DFT-r2SCAN predicts that Sc6As2SeS3 (space group C2) has a density of 4.311 g/cm³, a mean distance to the nearest neighbour of 2.627 Å, a lattice constant a of 6.548 Å, a lattice constant b of 11.32 Å, a lattice constant c of 6.553 Å and a β of the conventional cell of 109.4 °.
DFT-r2SCAN predicts that AgHg3BiO6 (space group R-3c, No. 167) has a density of 9.475 g/cm³, a mean distance to the nearest neighbour of 2.107 Å, a lattice constant a of 9.840 Å, a lattice constant c of 12.72 Å and a mean distance from Bi to its 6 nearest neighbours of 2.123 Å.
DFT-r2SCAN predicts that Au4In4SnBi3 (space group Pm) has a density of 10.57 g/cm³, a mean distance to the nearest neighbour of 2.810 Å, a lattice constant a of 7.897 Å, a lattice constant b of 4.527 Å, a lattice constant c of 9.182 Å and a β of the conventional cell of 107.5 °.
DFT-HSE06 gives Ba2SrIn2As3P (space group Cm, No. 8) a density of 5.262 g/cm³, a mean distance to the nearest neighbour of 2.838 Å, a lattice constant a of 16.64 Å, a lattice constant b of 4.326 Å, a lattice constant c of 7.854 Å and a β of the conventional cell of 108.8 °.
r²SCAN+rVV10 predicts that SnGeS3 (space group P21/c, No. 14) has a density of 3.923 g/cm³, a mean distance to the nearest neighbour of 2.297 Å, a lattice constant a of 7.278 Å, a lattice constant b of 10.11 Å, a lattice constant c of 6.857 Å and a β of the conventional cell of 105.1 °. Experiment gives it a density of 3.879 g/cm³ (monoclinic, calculated from X-ray cell) and b = 10.22, c = 6.873 Å (on the paper's own axes).
DFT-r2SCAN predicts that Ru2TaNbC3 (space group P-1) has a density of 10.25 g/cm³, a mean distance to the nearest neighbour of 2.089 Å, a lattice constant a of 5.387 Å, a lattice constant b of 6.123 Å, a lattice constant c of 6.126 Å and a mean distance from Ta to its 5 nearest neighbours of 2.223 Å.
DFT-r2SCAN predicts that MgZnScAs2 (space group P3m1, No. 156) has a density of 4.766 g/cm³, a mean distance to the nearest neighbour of 2.580 Å, a mean distance from Mg to its 4 nearest neighbours of 2.589 Å and a mean distance from Zn to its 4 nearest neighbours of 2.585 Å.
DFT-PBEsol gives V8CrW3 (space group C2/m, No. 12) a density of 10.36 g/cm³, a mean distance to the nearest neighbour of 2.537 Å, a lattice constant a of 8.627 Å, a lattice constant b of 6.007 Å, a lattice constant c of 6.613 Å and a β of the conventional cell of 108.9 °.
DFT-r2SCAN gives ZrNi2Si6 (space group Immm, No. 71) a density of 4.715 g/cm³, a mean distance to the nearest neighbour of 2.406 Å and a mean distance from Zr to its 8 nearest neighbours of 2.752 Å.
DFT-r2SCAN predicts that SrBi2HfS4O2 (space group P1) has a density of 5.859 g/cm³, a mean distance to the nearest neighbour of 2.319 Å, a lattice constant a of 6.601 Å, a lattice constant b of 6.718 Å, a lattice constant c of 7.055 Å and a mean distance from O to its nearest neighbour of 1.961 Å.
DFT-HSE06 predicts that zircon-type ScAsO4 (space group I41/amd) has a density of 4.385 g/cm³, a mean distance to the nearest neighbour of 1.764 Å, a lattice constant a of 6.742 Å, a lattice constant c of 6.128 Å and a mean distance from As to its 4 nearest neighbours of 1.686 Å. When ScAsO4 (I41/amd) is measured, a = 6.71, c = 6.113 Å (zircon).
DFT-r2SCAN predicts that BaSrMg2In6 (space group C222) has a density of 5.562 g/cm³, a mean distance to the nearest neighbour of 3.049 Å, a lattice constant a of 6.738 Å, a lattice constant b of 12.65 Å, a lattice constant c of 6.740 Å and a mean distance from Sr to its 16 nearest neighbours of 3.810 Å.
DFT-r2SCAN gives MgCd2CuO4 (space group Cmmm, No. 65) a density of 6.643 g/cm³, a mean distance to the nearest neighbour of 2.068 Å, a lattice constant a of 6.142 Å, a lattice constant b of 10.03 Å, a lattice constant c of 3.058 Å and a mean distance from Cd to its 6 nearest neighbours of 2.323 Å.
DFT-r2SCAN predicts that Ag4SbAs3Se4 (space group Pm) has a density of 5.698 g/cm³, a mean distance to the nearest neighbour of 2.481 Å, a lattice constant a of 6.207 Å, a lattice constant b of 4.121 Å, a lattice constant c of 12.46 Å and a β of the conventional cell of 90.10 °.
DFT-PBEsol gives Rb2K2Zn2SiGe (space group Amm2, No. 38) a density of 3.147 g/cm³, a mean distance to the nearest neighbour of 2.966 Å, a lattice constant a of 6.144 Å, a lattice constant b of 10.59 Å, a lattice constant c of 7.792 Å and a mean distance from Ge to its 2 nearest neighbours of 2.405 Å.
DFT-r2SCAN gives Rh3Co2Al5 (space group P2/m, No. 10) a density of 7.482 g/cm³, a mean distance to the nearest neighbour of 2.496 Å, a lattice constant a of 6.521 Å, a lattice constant b of 2.929 Å, a lattice constant c of 6.525 Å and a β of the conventional cell of 90.01 °.
DFT-r2SCAN gives V8Al3Ga (space group Immm, No. 71) a density of 5.536 g/cm³, a mean distance to the nearest neighbour of 2.550 Å, a lattice constant a of 4.405 Å, a lattice constant b of 8.627 Å, a lattice constant c of 8.811 Å and a mean distance from Ga to its 10 nearest neighbours of 2.697 Å.
DFT-HSE06 gives Rb2Cu2Mn2Te3S (space group C2, No. 5) (remark: not the ground state) a density of 4.817 g/cm³, a mean distance to the nearest neighbour of 2.785 Å, a lattice constant a of 6.112 Å, a lattice constant b of 15.15 Å, a lattice constant c of 6.125 Å and a β of the conventional cell of 90.20 °.
DFT-PBEsol gives BeZnTeSe (space group Pmc21, No. 26) a density of 5.269 g/cm³, a mean distance to the nearest neighbour of 2.364 Å, a lattice constant a of 3.932 Å, a lattice constant b of 6.873 Å, a lattice constant c of 6.554 Å and a mean distance from Te to its 4 nearest neighbours of 2.507 Å.
DFT-r2SCAN gives TaTiW2Mo2 (space group I4/mmm, No. 139) a density of 13.63 g/cm³, a mean distance to the nearest neighbour of 2.733 Å, a lattice constant a of 4.490 Å, a lattice constant c of 19.05 Å, a mean distance from W to its 8 nearest neighbours of 2.743 Å and a mean distance from Ti to its 8 nearest neighbours of 2.740 Å.
DFT-r2SCAN gives Ti3Pd3Si2Ge (space group P-6, No. 174) a density of 7.266 g/cm³, a mean distance to the nearest neighbour of 2.521 Å, a lattice constant a of 6.488 Å, a lattice constant c of 3.709 Å, a mean distance from Ge to its 9 nearest neighbours of 2.641 Å and a mean distance from Si to its 9 nearest neighbours of 2.571 Å.
DFT-PBEsol predicts that Fe4Co6Ni5Pd (space group P1, No. 1) has a density of 9.296 g/cm³, a mean distance to the nearest neighbour of 2.452 Å, a lattice constant a of 4.955 Å, a lattice constant b of 4.993 Å, a lattice constant c of 8.250 Å and a mean distance from Ni to its 12 nearest neighbours of 2.483 Å.
DFT-r2SCAN gives CuNi3O4 (space group Fmmm, No. 69) a density of 6.350 g/cm³, a mean distance to the nearest neighbour of 1.872 Å, a lattice constant a of 5.546 Å, a lattice constant b of 5.729 Å, a lattice constant c of 9.995 Å and a mean distance from Cu to its 4 nearest neighbours of 1.938 Å.
DFT-r2SCAN predicts that Mg6Pd2AlGa (space group Pmm2, No. 25) has a density of 3.973 g/cm³, a mean distance to the nearest neighbour of 2.601 Å, a lattice constant a of 4.508 Å, a lattice constant b of 7.916 Å, a lattice constant c of 5.333 Å and a mean distance from Ga to its 10 nearest neighbours of 2.858 Å.
DFT-r2SCAN predicts that Ba2MoW5Se6 (space group Pm, No. 6) has a density of 9.152 g/cm³, a mean distance to the nearest neighbour of 2.776 Å, a lattice constant a of 9.069 Å, a lattice constant b of 4.486 Å, a lattice constant c of 9.072 Å and a β of the conventional cell of 119.9 °.
DFT-r2SCAN gives SrIn2Ge2O8 (space group P-3, No. 147) a density of 4.453 g/cm³, a mean distance to the nearest neighbour of 1.844 Å, a lattice constant a of 5.578 Å, a lattice constant c of 8.172 Å and a mean distance from In to its 4 nearest neighbours of 2.048 Å.
DFT-r2SCAN predicts that Ti2CO (space group P4/mmm) has a density of 5.190 g/cm³, a mean distance to the nearest neighbour of 2.147 Å, a mean distance from C to its 6 nearest neighbours of 2.147 Å and a mean distance from O to its 6 nearest neighbours of 2.147 Å.
DFT-r2SCAN gives Au10ZnAgSb2 (space group I4/mmm, No. 139) a density of 14.52 g/cm³, a mean distance to the nearest neighbour of 2.877 Å, a lattice constant a of 5.798 Å, a lattice constant c of 16.23 Å, a mean distance from Ag to its 12 nearest neighbours of 2.907 Å and a mean distance from Zn to its 12 nearest neighbours of 2.887 Å.
DFT-HSE06 gives Mg2SeS (space group P-4m2, No. 115) a density of 2.720 g/cm³, a mean distance to the nearest neighbour of 2.490 Å, a mean distance from Se to its 4 nearest neighbours of 2.554 Å and a mean distance from S to its 4 nearest neighbours of 2.468 Å.
DFT-HSE06 predicts that Al2InB3P3Sb3 (space group P31m, No. 157) has a density of 4.555 g/cm³, a mean distance to the nearest neighbour of 2.171 Å, a lattice constant a of 6.572 Å, a lattice constant c of 6.426 Å, a mean distance from In to its 4 nearest neighbours of 2.569 Å and a mean distance from Al to its 4 nearest neighbours of 2.420 Å.
r²SCAN+rVV10 gives ZrSnTe4 (space group Cmc21) a density of 6.202 g/cm³, a mean distance to the nearest neighbour of 2.836 Å, a lattice constant a of 4.080 Å, a lattice constant b of 16.48 Å, a lattice constant c of 11.47 Å and a mean distance from Zr to its 8 nearest neighbours of 3.017 Å.
DFT-HSE06 gives Ga6As5Sb (space group Cm) a density of 5.245 g/cm³, a mean distance to the nearest neighbour of 2.474 Å, a lattice constant a of 7.047 Å, a lattice constant b of 12.21 Å, a lattice constant c of 7.124 Å and a β of the conventional cell of 109.2 °.